Simulation summary

| formula | symmetry | case | functional | remark | result | experiment |
|---|---|---|---|---|---|---|
| VWSe4 | P-6m2 | - | PBE+D3(BJ) | - | electronic density of states near the Fermi level (within about 0.2 eV) 0.257 states/eV per atom; DOS spin polarization near E_F -29.60 %; maximum atom-resolved spin moment 0.837 μ_B | - |
| RuCoNi2 | C2/m | - | PBE | - | electronic density of states near the Fermi level (within about 0.2 eV) 1.832 states/eV per atom; average Fermi velocity 2.031 10⁵ m/s | - |
| SnSi7 | P3m1 | - | LDA | - | electronic density of states near the Fermi level (within about 0.2 eV) 0.101 states/eV per atom | - |
| monoclinic Ni-Sn-Bi compound Ni3Sn2Bi2 | Cm | under uniaxial strain of +2% in the [100] direction, other dimensions fixed | optB86b-vdW | - | electronic density of states near the Fermi level (within about 0.2 eV) 0.538 states/eV per atom | - |
| hexagonal ZrWS4 (zirconium tungsten sulfide) | P-6m2 | -2% (0001) biaxial strain | PBEsol | doubtful: the average over energy may be far from the value at the Fermi level itself, and can even change the other way | electronic density of states near the Fermi level (within about 0.2 eV) 0.160 states/eV per atom | - |
| Sn3Bi2 | Pn-3m | at 1 GPa | LDA | doubtful: the k-mesh, or the interpolation on it, may be too coarse | electronic density of states near the Fermi level (within about 0.2 eV) 0.311 states/eV per atom | - |
| trigonal AgAlTe2 (silver aluminum telluride) | P-3m1 | - | rSCAN | - | electronic density of states near the Fermi level (within about 0.2 eV) 0.104 states/eV per atom | - |
| tetragonal LuOs2Si2 (lutetium osmium silicide) | I4/mmm | -1.5% (100) biaxial strain | r2SCAN | - | electronic density of states near the Fermi level (within about 0.2 eV) 0.523 states/eV per atom; energy relative to the unstrained structure 8.119 meV/atom; half-trace of the in-plane stress tensor (compression negative) -5.109 GPa | - |
| NbMoTe4 | - | sheet | optB88-vdW | - | electronic density of states near the Fermi level (within about 0.2 eV) 0.717 states/eV per atom | - |
| anti-rutile Ti2N | - | - | rSCAN | - | electronic density of states near the Fermi level (within about 0.2 eV) 0.463 states/eV per atom | - |
| LuTaS2Se2 | - | atomically thin sheet | rSCAN | - | electronic density of states near the Fermi level (within about 0.2 eV) 0.096 states/eV per atom | - |
| FeB-type TiSi | - | +2.25% (001) biaxial strain, out-of-plane dimension fixed | PBE | - | electronic density of states near the Fermi level (within about 0.2 eV) 0.330 states/eV per atom; energy relative to the unstrained structure 13.99 meV/atom; half-trace of the in-plane stress tensor (compression negative) 7.112 GPa | - |
| B2 CoFe | Pm-3m | +3% uniaxial strain along [111], other dimensions held | PBEsol | - | electronic density of states near the Fermi level (within about 0.2 eV) 0.739 states/eV per atom; average Fermi velocity 3.717 10⁵ m/s; DOS spin polarization near E_F -58.89 %; maximum atom-resolved spin moment 2.749 μ_B; energy relative to the unstrained structure 11.22 meV/atom; applied uniaxial stress (σ > 0 for tension) 10.97 GPa | unstrained CoFe (Pm-3m): ordered moment 2.9 μB (for Fe, ordered alloy, neutron diffraction and magnetometer) |
| Ti5Nb | Pmmm | +2.4% biaxial strain in the (010) plane, other dimensions held | LDA (VWN) | - | electronic density of states near the Fermi level (within about 0.2 eV) 1.908 states/eV per atom | - |
| hexagonal Mn-Co compound MnCo | P-6m2 | - | LDA | - | electronic density of states near the Fermi level (within about 0.2 eV) 1.232 states/eV per atom; average Fermi velocity 3.326 10⁵ m/s | - |
| cubic WS3 (tungsten sulfide) | Pm-3m | - | r2SCAN | - | electronic density of states near the Fermi level (within about 0.2 eV) 0.601 states/eV per atom; average Fermi velocity 5.401 10⁵ m/s | - |
| VMo3P4 | Pmm2 | - | LDA | - | electronic density of states near the Fermi level (within about 0.2 eV) 0.555 states/eV per atom | - |
| CV2 | P-3m1 | - | PBE | - | electronic density of states near the Fermi level (within about 0.2 eV) 0.518 states/eV per atom; average Fermi velocity 2.236 10⁵ m/s | - |
| HfMoN2 | P-3m1 | +2% biaxial strain in the (11-20) plane, other dimensions held | PBE | - | electronic density of states near the Fermi level (within about 0.2 eV) 0.292 states/eV per atom; energy relative to the unstrained structure 19.38 meV/atom; half-trace of the in-plane stress tensor (compression negative) 13.66 GPa | - |
| orthorhombic Ti-Fe-Co-Ni compound TiFeCoNi | Pmm2 | at the lattice parameters of MnFeCoNi | PBEsol | - | electronic density of states near the Fermi level (within about 0.2 eV) 1.059 states/eV per atom; average Fermi velocity 2.349 10⁵ m/s; DOS spin polarization near E_F 23.47 %; maximum atom-resolved spin moment 1.098 μ_B | - |
| TiTe2 (titanium telluride) | - | atomically thin sheet, ε_biax = +1.2% in plane | r2SCAN | - | electronic density of states near the Fermi level (within about 0.2 eV) 0.380 states/eV per atom | - |
| 1T-VTe2 | P-3m1 | +3% [0001] uniaxial strain | LDA (VWN) | - | electronic density of states near the Fermi level (within about 0.2 eV) 0.910 states/eV per atom; average Fermi velocity 2.868 10⁵ m/s; maximum atom-resolved spin moment 0.000 μ_B | - |
| alpha-Ti | P6_3/mmc | under 16 GPa pressure | PBE | - | electronic density of states near the Fermi level (within about 0.2 eV) 0.983 states/eV per atom; average Fermi velocity 2.913 10⁵ m/s; Drude plasma energy ħω_p averaged over directions 4.365 eV; free-carrier plasma energy in the ab plane 4.276 eV; Drude plasma energy ħω_p along the c axis 4.539 eV; product of resistivity and electron mean free path, averaged over directions 10.38 10⁻¹⁶ Ω m² | Ti (P63/mmc) at ambient pressure: plasma energy 2.52 eV (Drude fit by eye to infrared optical constants) |
| hexagonal Mo2NbN3 (molybdenum niobium nitride) | P-6 | at the lattice parameters of Ta2NbN3 | LAK | - | electronic density of states near the Fermi level (within about 0.2 eV) 0.820 states/eV per atom | - |